Simulation summary

With r2SCAN, we obtain for cubic SrCaSc4O8 (F-43m) ((110) plane strained biaxially by +2.25%) (remark: without LO-TO splitting) a highest zone-center phonon of 629 cm-1.

In the lab, SiC (3-layer polytype, F-43m) at ambient pressure shows a highest zone-centre phonon of 795 cm⁻¹ (Raman). Calculations on orthorhombic silicon carbide (Imm2) (at 8 GPa) with GFN1-xTB (tight binding) (remark: without LO-TO splitting) yield a highest zone-center phonon of 882 cm-1.

With HSE06, we obtain for Na2AgCl3 (Immm) (+2% biaxial strain in the (001) plane, other dimensions held) (remark: without LO-TO splitting) a highest zone-center phonon of 158 cm-1.

Calculations on orthorhombic Sc2Ni2Ge (Immm) with r2SCAN (remark: without LO-TO splitting) yield a highest zone-center phonon of 270 cm-1.

Calculations on BeS (P-3m1) with SevenNet-l3i5+D3(BJ) (machine-learned potential) (remark: without LO-TO splitting) yield a highest zone-center phonon of 609 cm-1.

Calculations on Pb5S4Te (R-3m) (-2% biaxial strain in the (11-20) plane) with PBEsol (remark: without LO-TO splitting) yield a highest zone-center phonon of 237 cm-1.

Calculations on orthorhombic NbVS5 (Pnma) with PBEsol (remark: without LO-TO splitting) yield a highest zone-center phonon of 531 cm-1.

With rigid-ion Morse (force field), we obtain for orthorhombic BaNiO2 (Cmcm) (strained +3.6% in shear between [001] and [010]) (remark: doubtful: it relaxed to a cell whose proportions differ from the given one's by over 8%; without LO-TO splitting) a highest zone-center phonon of 621 cm-1.

Calculations on rhombohedral ordered MgSe0.5Te0.5 (R-3m) with PBEsol (remark: without LO-TO splitting) yield a highest zone-center phonon of 303 cm-1.

Calculations on In5PBi2Sb2 (R3m) (on the lattice of Ga5PBi2Sb2) with PBEsol (remark: without LO-TO splitting) yield a highest zone-center phonon of 341 cm-1.

Calculations on orthorhombic B3NP2 (Imm2) with PET-OMAD-S (machine-learned potential) (remark: without LO-TO splitting) yield a highest zone-center phonon of 972 cm-1.

With PBEsol, we obtain for Ga2Al3P5 (R3m) (at 4 GPa) (remark: without LO-TO splitting) a highest zone-center phonon of 483 cm-1.